Computed values

## Sc3BN4 (space group Amm2)
HSE06 results
calculated energy gap: 1.57 eV

## InWN$_{2}$ (space group #194)
LDA results
calculated energy gap: 0.00 eV

## WMoSSe$_{3}$ (space group #156), under biaxial strain of +2% in the (0001) plane, other dimensions fixed
PBE0@PBE results
calculated energy gap: 1.84 eV

## W$_{3}$Mn$_{3}$B$_{4}$ (space group #38), +3% axial strain in the [001] direction
LAK results
calculated energy gap: 0.00 eV

## Th2S3-type Ti2O3 (space group Pnma), +2% biaxial strain in the (001) plane
GFN1-xTB (tight binding) results
calculated energy gap: 0.00 eV
lab value: unstrained Ti2O3 (R-3c): band gap = 0.1 eV

## TiMoN$_{2}$ (space group #174), (0001) in-plane biaxial strain of +3%
WC results
calculated energy gap: 0.00 eV

## tetragonal BaTiO$_{3}$ (space group #99)
HSEsol results
calculated energy gap: 3.27 eV
lab value: band gap = 3.4 eV

## TiGeSi (space group #43), under +1.2% shear between [100] and [001]
PW91 results
calculated energy gap: 0.00 eV

## tetragonal PbTiO3 (space group P4mm)
PBE results
calculated energy gap: 1.74 eV

## Ta3NbO10 (space group Pm), -1.2% biaxial strain in the (010) plane
HSE06@PBE results
calculated energy gap: 3.58 eV

## Sc$_{2}$InN$_{3}$ (space group #71), under +4.5% shear between [100] and [010]
HSE06 results
calculated energy gap: 2.19 eV

## H$_{2}$PbNi$_{2}$As$_{2}$O$_{10}$ (space group #12)
r2SCAN results
remark: not the ground state
calculated energy gap: 0.71 eV

## elpasolite (K$_{2}$NaAlF$_{6}$), (111) in-plane biaxial strain of -1.5%
HSE06@PBE results
calculated energy gap: 9.52 eV

## InGaN2 (space group P-4m2)
GW (G0W0@PBE) results
calculated energy gap: 0.79 eV
lab value: In0.5Ga0.5N (alloy, wurtzite, P63mc): band gap = 1.75 eV (film, 295 K, optical absorption)

## PdAuAg2 (space group Pmm2), -1% biaxial strain in the (001) plane
PBE results
calculated energy gap: 0.00 eV

## KLiTa2O6 (space group R32), at 8 GPa
r2SCAN results
calculated energy gap: 3.20 eV